DFT results

When plutonium oxybromide (PuOBr) in P4/nmm is calculated with DFT-PBEsol, the lattice constant a is 3.891 Å, the lattice constant c is 7.926 Å, the density is 9.408 g/cm³, the mean distance to the nearest neighbour is 2.572 Å and the shortest distance between two atoms is 2.279 Å. When it is measured, a = 4.022, c = 7.571 Å (diffraction) and the density is 9.07 g/cm³ (tetragonal, PbFCl type).
We ran DFT-PBEsol on RuY2F2 in I4/mmm and found that its lattice constant a is 3.485 Å, its lattice constant c is 13.02 Å, its density is 6.654 g/cm³, its mean distance to the nearest neighbour is 2.485 Å and its shortest distance between two atoms is 2.364 Å.
We ran HSE06+D3 on Hf$_2$PtSe$_3$Te$_3$ in Cm and found that its lattice constant a is 14.64 Å, its lattice constant b is 3.848 Å, its lattice constant c is 8.912 Å, its density is 8.137 g/cm³, its mean distance to the nearest neighbour is 2.634 Å and its β of the conventional cell is 107.7 °.
When lanthanum orthoantimonate (LaSbO$_4$) in C2/c is calculated with DFT-PBEsol, the lattice constant a is 7.177 Å, the lattice constant b is 11.29 Å and the lattice constant c is 5.109 Å.
We ran DFT (r2SCAN) on S substituting for O (S$_{\mathrm{O}}$) in LiFeC$_2$O$_6$ in R$\bar{3}$ (substituted fraction x = 1/24) (remark: not the ground state) and found that its lattice constant a is 4.690 Å, its lattice constant c is 15.33 Å, its mean distance from the doped site to its nearest neighbour is 1.712 Å and its change in volume per atom is 5.447 %.
When a slab cut parallel to the (101) plane of SrNi$_4$Sn$_2$ (roughly 8 angstroms thick) is calculated with DFT-PBEsol, the lattice constant a is 7.772 Å, the lattice constant b is 10.94 Å, the mean distance to the nearest neighbour is 2.508 Å and the height between the outermost atoms is 7.261 Å.
We ran DFT (r2SCAN) on Ni4GeSi3 in Cmc21 and found that its lattice constant a is 6.700 Å, its lattice constant b is 11.26 Å and its lattice constant c is 5.196 Å.
We ran DFT (r2SCAN) on Si$_7$C$_5$ in Pm and found that its lattice constant a is 5.219 Å, its lattice constant b is 2.951 Å and its lattice constant c is 9.158 Å.